formula, space group, method, average volume per atom [Å³ per atom], expt.
HfPtS₄, P2/m, PET-MAD-S 1.6+D3(BJ) (machine-learned potential), 20.5, -
alpha-cristobalite GeO₂, -, DFT (PBE), 15.7, GeO2 (P42/mnm): volume = 9.20 Å³/atom (diffraction)
Fe₂Si₂Zr, I4/mmm, DFT (PBEsol), 13.5, -
BNa₃S₃, C2/c, PET-OMat-S (machine-learned potential), 21.2, volume = 20.90 Å³/atom (diffraction)
Al₂Ni, P2₁/m, EAM (force field), 13.3, -
MnP-type GePd, Pnma, PET-OMat-S (machine-learned potential), 16.6, volume = 15.75 Å³/atom (diffraction)
TaNbWP3, Amm2, SevenNet-0 (machine-learned potential), 15.4, -
Cl₄GaLi, C2/m, PBE+D3(BJ), 20.9, -
Hf₂S₆Zr, C2/m, vdW-DF-C09, 21.4, -
AlIn₃, Pm3̄m, revPBE, 25.9, -
Al₂NiTi₃Zr₃, Amm2, DFT (PBEsol), 17.8, -
Ge₆SiSn₅, P31m, DFT (PBE), 28.4, -
LaNbO₈Si₂, I4̄m2, BLYP, 12.5, -
CoNiCd2Sb8, P-1, WC, 23.6, -
matlockite ClFPb, -, DFT-LDA, 19.0, volume = 20.31 Å³/atom (diffraction)
K2Na3CuSb2, R3m, SevenNet-0 (machine-learned potential), 30.3, -